| Compound | Space group | System | experiment | Method | Remark | Result |
|---|---|---|---|---|---|---|
| tetragonal Al4P3Bi | I-42m, #121 | constrained to the Ga4P3Bi lattice | - | r²SCAN | - | calculated electronic band gap 1.05 eV |
| trigonal Mg5HgS4Se2 | P3m1, #156 | -1.5% isotropic strain within the (11-20) plane | - | MGGAC | - | electron effective mass 0.32 m_e |
| tetragonal CaTiO3 | I4/mcm, #140 | - | - | GGA-PBEsol | doubtful | electron effective mass 0.75 m_e |
| monoclinic Mg2PbGeO4 | Cm, #8 | - | - | GGA-PBEsol | doubtful | hole effective mass mh* harmonically averaged over directions 1.279 m_e |
| LaPt2Ni | P4/mmm | - | - | BEEF-vdW | - | C13 97.27 GPa; C33 184.7 GPa; C44 49.23 GPa; polycrystalline Poisson's ratio ν (Hill average) 0.329; longitudinal wave speed cL in a polycrystal 3.668 km s⁻¹; shear sound speed (polycrystalline) 1.851 km s⁻¹ |
| Ba2CoAl | R3m | - | - | GGA-PBEsol | doubtful | shear sound speed (polycrystalline) 0.889 km s⁻¹; θD from the mean sound velocity 92.99 K |
| Nb6V | R-3 | +1.5% biaxial strain in the (0001) plane | - | GGA-PBEsol | - | V/N 17.0 A^3/atom |
| tetragonal NbCo3Al2 | P4/mmm, #123 | - | - | SevenNet-0 (machine-learned potential) | - | G_Hill 40.46 GPa; VRH Young's modulus 113.6 GPa; C11 216.0 GPa; C12 170.6 GPa; C13 195.4 GPa; C33 252.8 GPa |
| TiTe3 | P4/mmm | +1% biaxial strain in the (110) plane | - | GGA-PBEsol | - | net magnetic moment μ 0.48 μ_B/atom |
| monoclinic SnTaO3 | C2, #5 | - | - | r²SCAN | - | a-axis length 5.320 Å; b lattice parameter 9.185 Å; cell parameter along the c axis 7.054 Å; density 6.886 g cm⁻³; mean nearest-neighbour distance 2.033 Å; β (conventional cell) 103.4 deg |
| cubic perovskite BaNbO3 | - | +0.5% isotropic strain within the (111) plane | - | PBEsol+DMFT | - | calculated electronic band gap 0.00 eV |
| Ga7P5Sb2 | R3m | +1.5% biaxial strain in the (10-10) plane | - | HSE | - | calculated direct band gap 0.239 eV |
| Sr2CaLaNi8 | R3m | at 12 GPa | - | GGA-PBEsol | - | V/N 14.2 A^3/atom |
| monoclinic AsOF | P2_1, #4 | P1 starting geometry | - | LDA | doubtful: it includes the strain energy of another functional's geometry | total-energy difference E − E_P21 0.13 meV atom⁻¹ |
| Ir2Rh4Al3Ga3 | Pmmm | - | - | HSE | doubtful: the average over energy may be far from the value at the Fermi level itself, and can even change the other way | density of states N(E) averaged over approximately EF ± 0.4 eV 0.233 states/eV per atom |
| tetragonal Ti2Au2AlGa | P-4m2, #115 | - | - | GGA-PBEsol | - | bulk modulus K 131 GPa |
| tetragonal CrAs | I4_1md, #109 | - | CrAs (zincblende, F-43m): saturation moment per atom = 1.5 μB (film, 300 K, epitaxial on GaAs(001), field in plane, SQUID magnetometry) | MS1 | - | net magnetic moment μ 1.50 μ_B/atom |
| MgZnGe | P63/mmc | - | - | GGA-PBEsol | without LO-TO splitting | highest Γ-point phonon frequency 247 1/cm |
| Sr2SnO4 | P21/c | +1.6% uniaxial strain along [010] | - | r²SCAN | - | longest O bond length in the first coordination shell 1.985 Å; average transverse strain -0.445 % |
| hexagonal NbCo2 | P6_3/mmc, #194 | +1.6% isotropic strain within the (0001) plane | unstrained NbCo2 (Fd-3m): volume = 12.95 Å³/atom (diffraction) | GGA-PBEsol | - | V/N 12.5 A^3/atom |
| rhombohedral Li2SiSO6 | R3, #146 | - | - | r²SCAN | - | formation energy from the elements -1.96 eV atom⁻¹ |
| MnNiSi | Cm | - | - | GGA-PBEsol | - | calculated electronic band gap 0.00 eV |
| rhombohedral Na5H4F | R-3m, #166 | +1% isotropic strain within the (0001) plane | - | HSE | - | a-axis length 3.404 Å; cell parameter along the c axis 41.16 Å; density 1.664 g cm⁻³; mean nearest-neighbour distance 2.393 Å; minimum distance from H to its nearest neighbors 2.404 Å; longest H bond length in the first coordination shell 2.405 Å |
| tetragonal Ir2CoAl2 | I4/mmm, #139 | - | - | HSE | - | formation energy from the elements -0.69 eV atom⁻¹ |